First-principles data

Within PET-OMat-S (machine-learned potential), rutile titanium dioxide is found to have a volume of 10.7 Å³/atom. As measured, it has a volume of 10.39 Å³/atom (300 K, diffraction).
A vanadium-on-Ta substitution (next to 4 Fe and 4 Ta) in cubic intermetallic Ta<sub>3</sub>Fe in Fm-3m, #225 (sublattice concentration 1/24) was studied in PBE+rVV10L (remark: doubtful: it includes the strain energy of another functional's geometry), where its substitution energy equals 0.20 eV.
Within DFT (LDA), neutral V<sub>Te</sub> in tetragonal Cd<sub>2</sub>TeSe in P-4m2, #115 (32-atom cell, μ<sub>i</sub> = μ<sub>i</sub>(pure element)) (remark: doubtful: it includes the strain energy of another functional's geometry) is found to have a formation energy of 2.85 eV.
Within rev-vdW-DF2, a neutral Te vacancy (next to 6 Bi) in GeBi2Sb2Te7 in P-3m1 (36-atom cell) is found to have a computed gap between filled and empty levels of 0.036 eV.
a MnP-type nickel germanide(001) slab (11.7 Å thin film) was studied in DFT (PBE), where its density of states within about 0.2 eV of the Fermi level equals 0.481 states/eV per atom.
Within DFT (PBE), a (100)-oriented slab of gallium aluminum nitride GaAlN<sub>2</sub> (approximately 10 Å in thickness, {11-20}-oriented in the parent hexagonal frame, indium in place of the outermost aluminum) is found to have a mean distance to the nearest neighbour of 1.915 Å, a height between the outermost atoms of 8.304 Å and a distance from a replaced site to the nearest atom of the rest of the film of 2.104 Å.
The (111) facet of cubic diamond (carbon) (10.3 Å slab, dangling bonds saturated with H) was studied in DFT (r2SCAN), where its distance between the film's outermost nuclei other than H equals 8.704 Å and its shortest distance between two atoms other than H equals 1.534 Å.
A free-standing 2D crystal of trigonal In<sub>2</sub>SeS in P-3m1, #164 (3-layer-thick film) was studied in PBE+D3(BJ) (remark: doubtful), where its electron affinity equals 4.86 eV.